MACE-MPA-0 (machine-learned potential) gives Be$_3$ZnS$_3$Te (space group Pm) (remark: without LO-TO splitting) a highest-frequency Γ mode without LO–TO splitting of 492 1/cm. r2SCAN+SOC gives Mg$_3$Au$_4$Al (space group I4/mmm) (remark: doubtful: it includes the strain energy of another functional's geometry) a heat of formation of -0.57 eV atom⁻¹. CHGNet 0.3.0+D3(BJ) (machine-learned potential) gives C$_{14}$H$_{16}$Cu$_2$N$_8$S$_4$ (space group P$\bar{1}$) (at 1 GPa) (remark: without LO-TO splitting) a highest-frequency Γ mode without LO–TO splitting of 3305 1/cm. DFT-HSE06 predicts that Hf$_3$SiO$_8$ (space group I$\bar{4}$2m) has an a of 4.935 Å, a lattice constant c of 10.39 Å, a mass per unit volume of 9.075 g/cm^3 and a mean distance to the closest neighbouring atom of 1.879 Å. EAM (force field) gives Fe$_3$Co$_3$Pd$_4$ (space group P3m1) a frequency of the lowest Γ-point optical mode (negative values denote imaginary frequencies) of 30.16 1/cm. DFT (LDA) predicts that Hf2Ir2Co2InAl (space group P-4m2) has a magnetization M of 0.18 μ_B/atom. DFT-r2SCAN gives Mg2Cd2ZnS5 (space group R3m) a mass per unit volume of 4.501 g/cm^3, a mean distance to the closest neighbouring atom of 2.615 Å, an a of 3.730 Å, a lattice constant c of 45.84 Å and an avg. NN distance at the S site (6 neighbors) of 2.642 Å. DFT-r2SCAN predicts that NbPt$_3$ (space group Pm$\bar{3}$m) has a V/N of 15.7 Å3/atom. In experiments on NbPt3 (P21/m), the volume is 15.35 Å³/atom (diffraction). r2SCAN+D3(BJ) predicts that C16H22Se8 (space group P-1) (remark: without LO-TO splitting) has a highest-frequency Γ mode without LO–TO splitting of 3132 1/cm. DFT-r2SCAN gives Nb$_5$Mn$_4$Co (space group P4/mmm) a density of states within about 0.2 eV of the Fermi energy of 0.354 states/eV per atom, a spin polarization around the Fermi energy of 20.74 % and a largest local magnetic moment (spin contribution) of 1.653 μB. DFT-HSE06 gives SrSi$_4$O$_9$ (space group P$\bar{6}$c2) (on the lattice of BaSi4O9) a calculated bandgap of 5.99 eV. DFT-PBEsol gives Ba$_2$Mg$_6$In (space group P$\bar{3}$m1) a density of states within about 0.2 eV of the Fermi energy of 0.620 states/eV per atom, an elastic tensor component C$_{11}$ of 38.86 GPa, an elastic tensor component C$_{12}$ of 20.89 GPa, an elastic tensor component C$_{13}$ of 25.73 GPa, an elastic tensor component C$_{33}$ of 31.17 GPa and an elastic tensor component C$_{44}$ of 10.51 GPa. DFT-r2SCAN gives GeBi$_2$S$_2$Te$_2$ (space group Pmm2) (at 0.5 GPa) a distance from sulfur to the furthest atom in its first coordination sphere of 3.079 Å and a dilatation ΔV/V of -1.925 %. MACE-MPA-0 (machine-learned potential) gives CaLuCuS$_3$ (space group Cmcm) a heat of formation of -1.65 eV atom⁻¹. DFT-HSE06 predicts that ordered Hf$_{0.5}$Zr$_{0.5}$SiO$_4$ (space group P$\bar{4}$2m) has a heat of formation of -2.71 eV atom⁻¹. HSE06+BSE gives SbInO3 (space group Pnma) a reflectivity at 589 nm of 19.29 % and a RI at 589 nm of 2.567. DFT-HSE06 predicts that magnesium acetylide (space group P4$_2$/mnm) (+0.75% biaxial strain in the (110) plane) has a calculated smallest direct gap of 4.061 eV, an E$_{strain}$ of 0.802 meV atom⁻¹ and a mean biaxial stress (tension positive) of 1.443 GPa. HSE03 gives CaLaMn4Ge4 (space group P4/mmm) (remark: doubtful) a V/N of 20.5 Å3/atom. MACE-MPA-0 (machine-learned potential) gives IrIn$_2$ (space group Fddd) (-2.25% uniaxial strain along [100]) an E$_{strain}$ of 4.407 meV atom⁻¹ and a stress along the uniaxial loading direction (positive for tension) of -3.142 GPa. PET-OMat-S (machine-learned potential) gives FeNi$_5$ (space group P$\bar{6}$2m) a shear modulus (VRH average) of 85.33 GPa, a Young's modulus E in the Hill approximation of 221.0 GPa, an elastic tensor component C$_{11}$ of 307.9 GPa, an elastic tensor component C$_{12}$ of 131.8 GPa, an elastic tensor component C$_{13}$ of 98.72 GPa and an elastic tensor component C$_{33}$ of 342.2 GPa. DFT-r2SCAN gives ordered Mg$_{0.25}$Cd$_{0.25}$Zn$_{0.5}$O (space group R3m) (+2% biaxial strain in the (11-20) plane) an electron band mass of 0.21 m_e. WC gives TaNbAsBi (space group Cm) (remark: doubtful: it includes the strain energy of another functional's geometry) a heat of formation of -0.09 eV atom⁻¹. DD-r2SCANH predicts that CdB$_2$C$_8$N$_8$ (space group P$\bar{3}$m1) has a calculated smallest direct gap of 9.822 eV. evGW@r2SCAN predicts that orthorhombic BaSi2 (space group Pnma) (+1.2% biaxial strain in the (100) plane) has a calculated bandgap of 1.54 eV. Measurements on unstrained BaSi2 (Pnma) find a band gap of 1.24 eV (diffuse reflectance).